Calculated properties

[r2SCAN meta-GGA] Bi12SnO20 in I23, No. 197, -3.6% uniaxial strain parallel to [111]: volume per atom = 16.2 Å3/atom
[r2SCAN meta-GGA] In4SSe in C2/m, No. 12, under biaxial strain of +1% in the (001) plane: volume per atom = 26.7 Å3/atom
[r2SCAN-L] beta-MoB in Cmcm, No. 63: volume per atom = 10.4 Å3/atom; vs expt.: MoB (I41/amd): volume 10.23 Å³/atom (diffraction)
[r2SCAN+SOC] Hf2Zr3TaCu2 in I4mm, No. 107: volume per atom = 19.3 Å3/atom
[r2SCAN meta-GGA] Al2PSb in P-4m2, No. 115, under biaxial strain of -2% in the (110) plane: volume per atom = 24.1 Å3/atom
[DFT (PBEsol)] Sc2PbSb in R-3m, No. 166: volume per atom = 25.0 Å3/atom
[r2SCAN meta-GGA] Nb4Cu in Fmmm, No. 69: volume per atom = 16.8 Å3/atom
[r2SCAN+D3(BJ)] 1T-TaSe2: volume per atom = 22.0 Å3/atom; vs expt.: TaSe2 (P63/mmc): volume 21.67 Å³/atom (diffraction)